First-principles data

Ta4VPd in Amm2 by DFT (PBEsol) -> cell volume per atom 16.3 Å^3/atom
SrCaNI in P-6m2, P3m1 site ordering, fraction of unlike pairs = 100% by DFT (PBEsol) -> cell volume per atom 24.1 Å^3/atom
Sc2NiGa in P4/mmm by SG4 -> cell volume per atom 16.8 Å^3/atom
AgLiCdSiS4 in I-4 by r2SCAN0 -> cell volume per atom 21.2 Å^3/atom
TiTaGaC in P-3m1 by PET-MAD-S 1.6 (machine-learned potential) -> cell volume per atom 13.9 Å^3/atom
caesium hydride (CsH) in Pm-3m, biaxial ε∥ = +3%, (111) plane by vdW-DF-C09 -> cell volume per atom 26.9 Å^3/atom; vs experiment: unstrained CsH (Fm-3m): volume = 32.40 Å³/atom (diffraction)
zinc tungsten oxide (ZnWO4) in C2 by DFT (r2SCAN) -> cell volume per atom 11.5 Å^3/atom; vs experiment: ZnWO4 (P2/c): volume = 11.03 Å³/atom (diffraction)
manganese disulphide (MnS2) in P42/mnm by hybrid DFT (HSE06) (remark: doubtful: this method may have relaxed the cell to another structure than the given one) -> cell volume per atom 18.5 Å^3/atom; vs experiment: MnS2 (Pa-3): volume = 18.76 Å³/atom (diffraction)
Hf2WS2Se4 in P3m1 by r2SCAN+rVV10 -> cell volume per atom 23.2 Å^3/atom
CaPt4O8 in R-3m by DFT (r2SCAN) -> cell volume per atom 14.6 Å^3/atom
CaNiO2 in P4/mmm, at 8 gigapascals by DFT (r2SCAN) -> cell volume per atom 10.7 Å^3/atom
MgPbSnTe3 in P3m1, +3% [0001] uniaxial strain by PET-OMat-S (machine-learned potential) -> cell volume per atom 32.0 Å^3/atom
Pb3P2O8 in C2/m by rev-vdW-DF2 (remark: doubtful: it relaxed to a cell whose proportions differ from the given one's by over 8%) -> cell volume per atom 13.6 Å^3/atom; vs experiment: Pb3P2O8 (C2/c): volume = 13.91 Å³/atom (298 K, diffraction)
TaTiIr6 in P-6m2 by MACE-MPA-0 (machine-learned potential) -> cell volume per atom 14.8 Å^3/atom
RuCu3Al3 in R3m by SOGGA -> cell volume per atom 13.2 Å^3/atom
La3Cu3Bi4 in I-43d, +1% [110] uniaxial strain by DFT (r2SCAN) -> cell volume per atom 25.8 Å^3/atom
Mn3GeSn2 in P6/mmm, FM by DFT (PBEsol) -> cell volume per atom 17.0 Å^3/atom
Mg2TaN3 in C2/c by DFT (r2SCAN) -> cell volume per atom 12.2 Å^3/atom
Ti6MoSb2 in P-62m by DFT (PBEsol) -> cell volume per atom 17.7 Å^3/atom
Hf2Zr2CN3 in P3m1, at 3 GPa by PET-OMat-S (machine-learned potential) -> cell volume per atom 12.0 Å^3/atom
ScSnN in P-6m2 by DFT (r2SCAN) -> cell volume per atom 17.5 Å^3/atom
U2PdC2 in I4/mmm by hybrid DFT (HSE06) (remark: doubtful) -> cell volume per atom 16.4 Å^3/atom
W3Co2Al3 in P-62m, biaxial ε∥ = +1.2%, (11-20) plane by SOGGA -> cell volume per atom 14.2 Å^3/atom
Fe3Al2Si in P-3m1 by DFT (r2SCAN) -> cell volume per atom 11.0 Å^3/atom
ZrP2O6H2 in P-3m1 by r2SCAN+D3(BJ) -> cell volume per atom 12.3 Å^3/atom; vs experiment: volume = 12.89 Å³/atom (diffraction)
A15 trivanadium silicide in Pm-3n by MS-B86bl -> cell volume per atom 12.9 Å^3/atom; vs experiment: volume = 13.24 Å³/atom (diffraction)
FeP2S4 in C2/m by DFT (PBEsol) -> cell volume per atom 15.9 Å^3/atom
ZrNb2Mn3 in I4/mmm by MACE-MPA-0 (machine-learned potential) -> cell volume per atom 15.0 Å^3/atom
NbCu8 in I4/mmm by DFT (r2SCAN) -> cell volume per atom 12.4 Å^3/atom
HgGa4As4Se in R3m by PET-MAD-S 1.6+D3(BJ) (machine-learned potential) -> cell volume per atom 23.6 Å^3/atom
CaY3In8 in R3m by DFT (PBEsol) -> cell volume per atom 24.7 Å^3/atom
Pu2InGe in P4/mmm by hybrid DFT (HSE06) (remark: not the ground state; doubtful: it relaxed to a cell whose proportions differ from the given one's by over 8%) -> cell volume per atom 25.0 Å^3/atom